| compound | symmetry | system | method | remark | result | experimental value |
|---|---|---|---|---|---|---|
| cubic CuIn4GaO8 | F-43m | - | DFT-PBEsol | - | largest spin moment on one atom 0.255 μB | - |
| monoclinic C3H3BrN2O3 | P21/m | pressurized to 2 GPa | HSE06+D3 | - | longest distance from Br to its first shell of neighbours 1.826 Å; change in volume -12.24 % | - |
| tetragonal Mn4CoPtNi4 | P4/m | - | r²SCAN+rVV10 | not the ground state; doubtful: it relaxed to a cell whose proportions differ from the given one's by over 8% | volume 12.4 Å³/atom | - |
| orthorhombic Zr3Ge4 | Cmcm | (100) in-plane biaxial strain of -1% | DFT-r2SCAN | - | longest distance from Ge to its first shell of neighbours 2.986 Å; strain normal to the (100) plane 0.828 % | - |
| hexagonal ordered W0.25Mo0.75Se2 | P-6m2 | (0001) in-plane biaxial strain of -1% | HSE06+D3 | - | calculated smallest direct gap 1.957 eV; hole mass (harmonic mean over directions) 1.006 m_e; energy relative to the unstrained cell 3.307 meV/atom; mean in-plane stress, positive in tension -2.527 GPa | - |
| C14H24N2NiO15P4 | C2/c | +1% biaxial strain in the (001) plane | rVV10 | - | volume 9.5 Å³/atom | unstrained C14H24N2NiO15P4 (C2/c): volume 9.56 Å³/atom (293 K, diffraction) |
| orthorhombic ordered Cd0.5Zn0.5Te | Pna21 | -2.4% axial strain in the [001] direction | PET-OMat-S (machine-learned potential) | - | energy relative to the unstrained cell 3.678 meV/atom; uniaxial stress, positive in tension -1.504 GPa | - |
| Cs2SnBrCl3I2 | Aem2 | - | evGW0@r²SCAN | - | calculated band gap 3.74 eV | - |
| alpha-krypton(II) fluoride | I4/mmm | pressurized to 1 GPa | r²SCAN+D3(BJ) | doubtful | hole mass (harmonic mean over directions) 2.883 m_e | - |
| Al3PtAu2 | P4/mmm | - | DFT-r2SCAN | - | density 11.96 g/cm³; mean distance to the nearest neighbour 2.698 Å; lattice constant a 3.137 Å; lattice constant c 9.448 Å; mean distance from the Al site to its first shell of neighbours 2.855 Å | - |
| monoclinic Mg6Te5Se | C2/m | -1.2% axial strain in the [010] direction | DFT-HSE06 | - | calculated smallest direct gap 1.230 eV; hole mass (harmonic mean over directions) 0.359 m_e; energy relative to the unstrained cell 1.009 meV/atom; uniaxial stress, positive in tension -1.060 GPa | - |
| rhombohedral Hg6Cu | R-3m | - | AM05 | - | volume 21.9 Å³/atom | - |
| tetragonal MnPd8 | I4/mmm | spin-paired calculation | r²SCAN-L | doubtful: it includes the strain energy of another functional's geometry | energy relative to the ferromagnetic start 2106 meV per Mn atom | - |
| rhombohedral YCoF6 | R-3 | constrained to the InCoF6 lattice | DFT-PBEsol | - | spin polarisation near the Fermi level -100 %; largest spin moment on one atom 3.115 μB | - |
| cubic TiFeSi2 | Fm-3m | constrained to the MnFeSi2 lattice | DFT (LDA) | - | spin polarisation near the Fermi level 41.90 % | - |
| Na5AgAs2S8 | Pm | +1.5% uniaxial strain along [010], other dimensions held | DFT-r2SCAN | - | calculated smallest direct gap 2.073 eV | - |